DFT results

Calculations on MnIn$_{5}$ [I4/mcm, #140] with DFT (r2SCAN) (remark: metallic, and in good metals electrons carry most of the heat) yield a bulk over shear modulus of 2.93, a longitudinal sound speed of 3.06 km/s, a transverse sound speed of 1.48 km/s, a mean sound speed of 1.67 km/s, a Debye temperature of 172 K and a minimum lattice thermal conductivity of 0.40 W/(m K).
In the lab, LaCl3 (P63/m) shows a quadrupole coupling of 7.91 MHz (for Cl, for ³⁵Cl, at about 293 K, by solid-state NMR, on a powder). Calculations on hexagonal LaCl$_{3}$ [P6$_{3}$/m, #176] with r2SCAN+rVV10 yield a quadrupole coupling size (Cl) of 7.69 MHz and a highest NQR line (Cl) of 4.01 MHz.
Calculations on Sr$_{3}$Ag$_{2}$Sn$_{4}$ [C2/m, #12] with DFT (r2SCAN) yield a states at the Fermi level of 0.39 per eV per atom.
With DFT (r2SCAN), we obtain for Pd$_{9}$GaSn$_{2}$ [I4mm, #107] a shear modulus of 48.6 GPa, a Young's modulus of 133 GPa, a Poisson ratio of 0.37, a density of 11.2 g/cm³, a hydrostatic bulk modulus of 169 GPa and a universal anisotropy index of 0.54.